Crystal, Space group, Case, Functional, Remark, Result, lab value
AlCo2Si2, "P-3m1, trigonal", "vanadium dopant on an aluminum site, 1 in 6", r2SCAN+SOC, -, mean density of states in a window of roughly ±0.4 eV centred on EF 0.294 states/eV per atom, -
Sn12ScLa3, "P4/mmm, tetragonal", "neutral C_i defect, 32-atom cell", v2-sregTM, -, mean density of states in a window of roughly ±0.4 eV centred on EF 0.545 states/eV per atom, -
ZnRh2Ta, "I4/mmm, tetragonal", "Cu_Zn defect, 1 in 8", r²SCAN, -, mean density of states in a window of roughly ±0.4 eV centred on EF 0.302 states/eV per atom, -
Ba4GaO, Pmn21, "neutral O vacancy, 24-atom cell", GGA-PBEsol, -, mean density of states in a window of roughly ±0.4 eV centred on EF 0.982 states/eV per atom, -
Al9NbTi2, "C2/m, monoclinic", "Ge_Al defect (site 2 of 5), 1 in 27", rev-vdW-DF2, -, mean density of states in a window of roughly ±0.4 eV centred on EF 0.337 states/eV per atom, -
Ta2PbBaO6, "P4/mmm, tetragonal", -, LDA, -, mean density of states in a window of roughly ±0.4 eV centred on EF 0.339 states/eV per atom, -
Bi2ZnO6, "P-31m, trigonal", "neutral Zn_Bi defect, 27-atom cell", GGA-PBEsol, -, mean density of states in a window of roughly ±0.4 eV centred on EF 0.688 states/eV per atom, -
Fe4LuGe2, "P42/mnm, tetragonal", -, HSE, -, mean density of states in a window of roughly ±0.4 eV centred on EF 0.415 states/eV per atom; spin polarisation near the Fermi level -27.54 %; largest local spin magnetic moment μ_spin 2.840 μB, "ordered moment 0.44 μB (for Fe, in the low-temperature orthorhombic phase, by neutron diffraction)"
AlB2, P6/mmm, -, r2SCAN+rVV10, -, mean density of states in a window of roughly ±0.4 eV centred on EF 0.121 states/eV per atom, -
Sn2ScGe, "Cmcm, orthorhombic", -, WC, -, mean density of states in a window of roughly ±0.4 eV centred on EF 0.426 states/eV per atom, -
NiHf4Si, "I422, tetragonal", -, GGA-PBEsol, -, mean density of states in a window of roughly ±0.4 eV centred on EF 1.049 states/eV per atom, -
Fe3O4, I41/amd, "Li substituting for Fe (4-fold site), 1 in 12", mBEEF, -, mean density of states in a window of roughly ±0.4 eV centred on EF 0.432 states/eV per atom; spin polarisation near the Fermi level -99.70 %; total spin moment per cell 53 μB; largest local spin magnetic moment μ_spin 4.120 μB, -
PtW, "Amm2, orthorhombic", -, BEEF-vdW, -, mean density of states in a window of roughly ±0.4 eV centred on EF 0.610 states/eV per atom, -
NbK2Cl6, "P-3m1, trigonal", -, LDA, -, mean density of states in a window of roughly ±0.4 eV centred on EF 0.719 states/eV per atom, -
Ga5CuO8, "F-43m, cubic", "Cl_O defect (next to 4 Ga), 1 in 16", r2SCAN+D4, -, mean density of states in a window of roughly ±0.4 eV centred on EF 0.107 states/eV per atom; total spin moment per cell 0.000 μB; largest local spin magnetic moment μ_spin 0.000 μB, -
VMo2WS8, "P-6m2, hexagonal", -, HSE06+D3(BJ), -, mean density of states in a window of roughly ±0.4 eV centred on EF 0.036 states/eV per atom; spin polarisation near the Fermi level 0.98 %; largest local spin magnetic moment μ_spin 1.086 μB, -
CuAgRuO4, "Imma, orthorhombic", -, GGA-PBEsol, -, mean density of states in a window of roughly ±0.4 eV centred on EF 0.607 states/eV per atom; spin polarisation near the Fermi level -1.45 %; largest local spin magnetic moment μ_spin 0.554 μB, -
InIr2Ti, "I4/mmm, tetragonal", "Hf_Ti defect, 20% Hf", vdW-DF-cx, -, mean density of states in a window of roughly ±0.4 eV centred on EF 0.304 states/eV per atom, -
Ni2Co2RuFe3, "Fmm2, orthorhombic", -, HISS, -, mean density of states in a window of roughly ±0.4 eV centred on EF 0.235 states/eV per atom; spin polarisation near the Fermi level -22.85 %; largest local spin magnetic moment μ_spin 3.213 μB, -
Ga8Pt6Ge, "R-3, rhombohedral", "Fe_Pt defect, 1 in 12", r²SCAN, -, mean density of states in a window of roughly ±0.4 eV centred on EF 0.245 states/eV per atom, -
Sr2MgAl7, P-4m2, "Ge substituting for Al (site 3 of 5), 1 in 28", MS-PBEl, -, mean density of states in a window of roughly ±0.4 eV centred on EF 0.242 states/eV per atom, -
Al6Ru, "Cmcm, orthorhombic", "Hg_Al defect (site 3 of 3), 1 in 24", GGA-PBEsol, -, mean density of states in a window of roughly ±0.4 eV centred on EF 0.278 states/eV per atom, -
Ti2W3C2N3, P3m1, "F substituting for C (next to 6 W), 1 in 8", GGA-PBEsol, -, mean density of states in a window of roughly ±0.4 eV centred on EF 0.478 states/eV per atom; total spin moment per cell 0.001 μB; largest local spin magnetic moment μ_spin 0.000 μB, -
Mn2Rh3Ge, P-3m1, "neutral Rh-on-Ge antisite, 36-atom cell", r²SCAN, -, mean density of states in a window of roughly ±0.4 eV centred on EF 0.485 states/eV per atom; spin polarisation near the Fermi level 47.18 %; total spin moment per cell 55.24 μB; largest local spin magnetic moment μ_spin 3.861 μB, -
Al6CuRu7, "P4/mmm, tetragonal", "Cd_Al defect (site 1 of 3), 8.33% Cd", vdW-DF3-opt1, -, mean density of states in a window of roughly ±0.4 eV centred on EF 0.930 states/eV per atom, -
AgTi7C8, "P4/mmm, tetragonal", far pair, HSEsol, -, mean density of states in a window of roughly ±0.4 eV centred on EF 0.173 states/eV per atom, -
PuOF, "P4/nmm, tetragonal", -, GGA-PBEsol, doubtful, mean density of states in a window of roughly ±0.4 eV centred on EF 1.585 states/eV per atom; spin polarisation near the Fermi level 100 %, -
PdPtCoV, "I-4m2, tetragonal", "Ir_Co defect, 1 in 8", GGA-PBEsol, doubtful, mean density of states in a window of roughly ±0.4 eV centred on EF 1.035 states/eV per atom; spin polarisation near the Fermi level -33.33 %; total spin moment per cell 4.1 μB; largest local spin magnetic moment μ_spin 1.123 μB, -
Pd2La3Si2N3, "I4/mmm, tetragonal", -, GGA-PBEsol, -, mean density of states in a window of roughly ±0.4 eV centred on EF 0.338 states/eV per atom, -
ordered Hf0.5Ti0.5Nb3, "Cmmm, orthorhombic", -, r²SCAN, -, mean density of states in a window of roughly ±0.4 eV centred on EF 1.472 states/eV per atom, -
Al2Ti8C3N3, "P-3m1, trigonal", "Ga_Al defect, 25% Ga", HSE, -, mean density of states in a window of roughly ±0.4 eV centred on EF 0.249 states/eV per atom, -
MgPd4In3, I4/mmm, "neutral Pd-on-Mg antisite, 32-atom cell", MS-B86bl, -, mean density of states in a window of roughly ±0.4 eV centred on EF 0.364 states/eV per atom, -